At the DFT-HSE06 level, Ta3N5 (Cmcm) shows a lattice thermal conductivity along a at 300 K by the Boltzmann equation in HSE06 of 17.88 W/(m K), a lattice thermal conductivity along b at 300 K by the Boltzmann equation in HSE06 of 11.68 W/(m K), a lattice thermal conductivity along c at 300 K by the Boltzmann equation in HSE06 of 14.81 W/(m K), a free path beyond which half of the heat is carried at 300 K by the Boltzmann equation in HSE06 of 79.3 nm, a mean lattice thermal conductivity with one isotope of each element at 300 K by the Boltzmann equation in HSE06 of 14.79 W/(m K) and a share of the heat-carrying phonons' scattering that is by four-phonon collisions at 300 K by the Boltzmann equation in HSE06 of 5.0 %.

At the r2SCAN+rVV10 level, InAsSe (P$\bar{1}$) shows a bulk modulus of 32 GPa.

According to AMSET without the carriers' screening of phonons (r2SCAN's bands fitted to HSE06's, with spin-orbit coupling), Tl$_2$SiSe$_3$ (P$\bar{1}$) has a peak power factor with electrons at 900 K by AMSET along the best axis of 6.9 μW/(cm K²), a conductivity with 10¹⁹ electrons per cm³ at 900 K by AMSET of 4 S/cm and a mobility with 10¹⁹ electrons per cm³ at 900 K by AMSET of 3 cm²/(V s).

At the DFT-HSE06 level, BaSrZnP₂ (Cmc2₁, No. 36) shows a calculated band gap of 1.28 eV.

According to DFT-HSE06, thallium niobium oxide (TlNbO$_4$) (P2/c) has a lattice thermal conductivity in its best direction at 300 K by the Boltzmann equation in HSE06 of 6.60 W/(m K).

At the DFT-r2SCAN level, zirconium niobium antimonide (ZrNbSb) (I4/mmm) shows a volume of 21.2 Å³ per atom.

At the r2SCAN+U level, copper zinc tungsten oxide (Cu$_3$ZnW$_4$O$_{16}$) (P1) shows a magnetic moment of 0.00 μB per atom.

According to DFT-r2SCAN, a (210)-oriented surface of scandium nickel arsenide (ScNi$_4$As$_2$) (P4$_2$/mnm) (spin polarisation off) has a surface energy of 1.59 J/m².

At the Boltzmann equation in r2SCAN, with Sr's mass set to 40.1 level, pseudowollastonite-type SrSiO$_3$ (temperature: 300, mass of: Sr, mass: 40.1) shows a mean lattice thermal conductivity at 300 K by the Boltzmann equation in r2SCAN, with one element's mass changed of 3.49 W/(m K), a lattice thermal conductivity in its best direction at 300 K by the Boltzmann equation in r2SCAN, with one element's mass changed of 4.27 W/(m K), a lattice thermal conductivity in its worst direction at 300 K by the Boltzmann equation in r2SCAN, with one element's mass changed of 3.09 W/(m K), a ratio of the best direction's lattice thermal conductivity to the worst's at 300 K by the Boltzmann equation in r2SCAN, with one element's mass changed of 1.38, a mean lattice thermal conductivity with one isotope of each element at 300 K by the Boltzmann equation in r2SCAN, with one element's mass changed of 3.50 W/(m K) and a mean width of the phonons, as a share of their frequency, at 300 K by the Boltzmann equation in r2SCAN, with one element's mass changed of 2.36 %.

At the DFT-HSE06 level, Bi4TeS5 (C2/m) shows a calculated least direct gap of 1.02 eV.

At the r2SCAN+DMFT at 600 K with a fixed double counting, paramagnetic, with an assumed rate for phonons level, Heusler AlVCo$_2$ shows a resistivity at 600 K by DMFT of 122 μΩ cm.

According to r2SCAN+rVV10, α-MoSi$_2$ has a volume of 13.3 Å³ per atom. As measured, it has a volume of 13.42 Å³/atom (diffraction).

According to DFT-HSE06, magnesium mercury oxide (MgHgO$_2$) (R$\bar{3}$m) has a calculated band gap of 1.10 eV.

At the HSE06+D3 level, Ca$_2$SBr$_2$ (P$\bar{3}$m1) shows a calculated band gap of 4.42 eV.

According to r2SCAN+rVV10, MgSb$_4$Se$_7$ (10$\bar{1}$4) (P$\bar{3}$m1) has a surface energy of 0.43 J/m².

At the r2SCAN, static, by perturbation theory level, P$_4$Se$_5$ (P2$_1$) shows a largest static d for like polarisations of 38.75 pm/V and a powder-averaged static d of 22.72 pm/V.